First-principles data

* wolframite indium tantalate (P2/c), under biaxial strain of +2% in the (010) plane: WC strain energy 8.247 meV atom⁻¹, average in-plane normal stress (+ tensile, − compressive) 5.376 GPa
* rhombohedral H₄PbPCl₃ (R3): DFT (PBEsol) ΔH_f -0.55 eV/atom
* tetragonal Na₂PbSiSe₄ (I4̄2m): HSE06 hybrid DFT (remark: doubtful: two programs disagree under PBEsol) R(589 nm) 22.41 %, absorption index k at 589 nm 0.001
* MoIr (R-3m): MS0 electronic DOS in a window of about ±0.2 eV centered on the Fermi energy 0.734 states/eV per atom, mean carrier speed at the Fermi energy 6.701 10⁵ m/s, energy relative to the Pmma phase 234.7 meV atom⁻¹
* bcc copper, under 2 GPa: PET-OMat-S (machine-learned potential) volume per atom 11.7 Å³/atom [measured: Cu (Fm-3m) at ambient pressure: volume = 11.83 Å³/atom (diffraction)]
* tetragonal Ba₂Au₂STeF₂ (P4mm): HSE06 hybrid DFT ΔH_f -2.02 eV/atom
* tetragonal Hf₂CoIn (P4/mmm), AFM, alternating (100) planes: r2SCAN meta-GGA electronic DOS in a window of about ±0.4 eV centered on the Fermi energy 0.750 states/eV per atom, highest spin moment of any atom 1.312 Bohr magnetons
* rhombohedral Ta₇Pt₆ (R3̄m), uniaxial [112̄0] strain of -1.5%: EAM (force field) strain energy 1.730 meV atom⁻¹, uniaxial stress (+ tensile, − compressive) -2.108 GPa
* tetragonal SrAg₆Si₂ (P4/mmm): HSE06 hybrid DFT bulk modulus K 79 GPa
* trigonal HgMg₇S₆Se₂ (P3m1): r2SCANh calculated energy gap 2.40 eV
* triclinic C₁₀H₁₀Br₂N₂ (P1̄), under 1 GPa: rVV10 volume per atom 10.9 Å³/atom
* Os3Ge (Pm-3m): HSE06 hybrid DFT magnetic moment 0.57 μB per atom
* MnTa2Se4 (C2/m): BEEF-vdW (remark: doubtful: it includes the strain energy of another functional's geometry) ΔH_f -0.63 eV/atom
* Ta3WSe6 (R3): PET-OMAD-S (machine-learned potential) G_H 60.95 GPa, VRH Young's modulus 157.5 GPa, stiffness matrix element C11 162.5 GPa, stiffness matrix element C12 86.43 GPa, stiffness matrix element C13 107.4 GPa, stiffness matrix element C33 237.5 GPa
* PbF2 (P4/nmm): r2SCAN meta-GGA volume per atom 15.6 Å³/atom [measured: PbF2 (Fm-3m): volume = 17.46 Å³/atom (diffraction)]
* rhombohedral Ti₅C₄O (R3̄m): HSE06 hybrid DFT electronic DOS in a window of about ±0.2 eV centered on the Fermi energy 0.305 states/eV per atom
* orthorhombic TaMoPt₈ (Cmmm): r2SCAN meta-GGA density ρ 19.75 g/cc, mean nearest-neighbor separation 2.761 angstrom, cell length a 3.916 angstrom, lattice constant b 20.14 angstrom, lattice parameter c 3.916 angstrom, average distance from the Mo site to its 12 nearest neighbors 2.761 angstrom
* Ce2S2Te (I4/mmm): HSE06 hybrid DFT highest spin moment of any atom 0.975 Bohr magnetons
* Mg4Ag2Au4InHg (P2/m): AM05 (remark: doubtful: it includes the strain energy of another functional's geometry) ΔH_f -0.37 eV/atom
* trigonal InAlB₂P₄ (P3m1), under biaxial strain of -1.5% in the (0001) plane: DFT (PBEsol) electronic DOS in a window of about ±0.2 eV centered on the Fermi energy 0.187 states/eV per atom, strain energy 4.718 meV atom⁻¹, average in-plane normal stress (+ tensile, − compressive) -3.030 GPa
* LaPb2TaO6 (I4/m): DFT (PBEsol) volume per atom 15.1 Å³/atom
* orthorhombic carbon disulfide (Cmce): CAM-B3LYP calculated energy gap 7.06 eV
* orthorhombic Co₅Ni₃Pt₂ (Amm2): DFT (PBEsol) volume per atom 11.5 Å³/atom
* MgAl10O16 (R3m): r2SCAN meta-GGA calculated lowest direct band-gap energy E_dir 5.665 eV
* trigonal Ni₂CoCuIn₂ (P3m1), under biaxial strain of +3% in the (0001) plane: SevenNet-l3i5 (machine-learned potential) strain energy 19.33 meV atom⁻¹, average in-plane normal stress (+ tensile, − compressive) 7.102 GPa
* tetragonal Pb₂HfZrO₆ (P4/mmm): MACE-MPA-0 (machine-learned potential) ΔH_f -2.62 eV/atom
* monoclinic Pt₂Hg₃Se₂Te₃ (C2/m): PET-OMat-S (machine-learned potential) (remark: without LO-TO splitting) highest optical phonon frequency at Γ 163 cm^-1
* monoclinic Co₃Ni₄Pt (P2/m): HSE06 hybrid DFT calculated energy gap 0.00 eV
* monoclinic Cu₂SiS₃, strained +5.4% in shear between [100] and [010]: PBEsol+D3(BJ) calculated energy gap 1.42 eV [measured: unstrained Cu2SiS3 (Cc): band gap = 2.56 eV (powder)]
* orthorhombic MgSn₂P₂ (Cmc2₁): PET-MAD-S 1.6 (machine-learned potential) volume per atom 25.1 Å³/atom
* trigonal RbCs₅As₂ (P3m1): MACE-MPA-0 (machine-learned potential) ΔH_f -0.25 eV/atom
* monoclinic MnGeSe₄ (P2/m), spin polarisation off: r2SCAN+rVV10 electronic DOS in a window of about ±0.4 eV centered on the Fermi energy 0.905 states/eV per atom